Computed values

crystal; space group; system; lab value; method; result
TlMnCrO4; P1; -; -; r2SCAN+rVV10; calculated band-gap energy 0.50 eV
lithium zinc silicate; I-42m; -; -; DFT (r2SCAN); formation enthalpy -2.48 eV per atom
K2OsTaO6; Fm-3m; -; -; DFT (r2SCAN); formation enthalpy -2.19 eV per atom
IrPd2Sb; Fm-3m; -; -; DFT (r2SCAN); calculated band-gap energy 0.00 eV
LiFe2Co4Al; P4/mmm; -; -; DFT (r2SCAN); atomic volume 11.1 A^3/atom
BaSnB2Se6; R-3; -; -; r2SCAN+rVV10; formation enthalpy -0.60 eV per atom
LaPdTe; P4/nmm; -; -; DFT-PBE; calculated band-gap energy 0.00 eV
RbMnCrTe3; P3m1; -; -; r2SCAN+rVV10; formation enthalpy -0.70 eV per atom
KRhS2; R-3m; -; -; r2SCANh; formation enthalpy -1.01 eV per atom
calcium ferrite; C2/c; -; -; r2SCAN+U; magnetic moment 0.00 μ_B/atom
AgAu3Pb2S4; P-1; -; -; optB86b-vdW; magnetic moment 0.00 μ_B/atom
Ba2Gd2O5; R-3m; -; -; DFT (r2SCAN); formation enthalpy -3.26 eV per atom
iron telluride; I-4m2; -; FeTe (P4/nmm): ordered moment 2 μB (for Fe, approximate, slightly off-stoichiometric); r2SCAN+rVV10; "maximum local magnetic moment 3.24 μB; saturation magnetisation μ_0M_s 0.00 T"
PRbSe3; P3121; -; -; HSEsol; calculated band-gap energy 2.20 eV
AlCuFe2; I4/mmm; -; AlCuFe2 (F-43m): saturation moment per atom 0.825 μB (polycrystal, 5 K, SQUID magnetometry at 5 T); DFT-PBE; magnetic moment 1.15 μ_B/atom
CoNa2O2Rb; I4/mmm; -; -; DFT (r2SCAN); "density 3.63 g/cm³; E_compound − E_competing phases 2 meV atom⁻¹; E_coh per atom 3.45 eV per atom"
Lu2HfRe5Al; P-3m1; -; -; DFT (r2SCAN); atomic volume 17.5 A^3/atom
Co2IrPd2; P-6m2; -; -; DFT (r2SCAN); atomic volume 13.5 A^3/atom
AgScSe2; R-3m; NSP calculation; -; r2SCAN+rVV10; atomic volume 25.9 A^3/atom
Co3Mn3P2Si; P-6; -; -; DFT-PBE; "density 6.91 g/cm³; E_compound − E_competing phases 30 meV atom⁻¹; E_coh per atom 4.79 eV per atom; electronic density of states at the Fermi level N(E_F) 0.70 per eV per atom"
CrNpS3; Pnma; -; -; hybrid DFT (HSE06); bandgap calculated with the HSE06 hybrid functional 0.79 eV
EuSbO4; C2/c; -; -; DFT (r2SCAN); formation enthalpy -2.24 eV per atom
BaCl3Na; Cmcm; -; -; r2SCAN+rVV10; formation enthalpy -2.64 eV per atom
AlI7In2; P1; -; -; hybrid DFT (HSE06); calculated band-gap energy 2.82 eV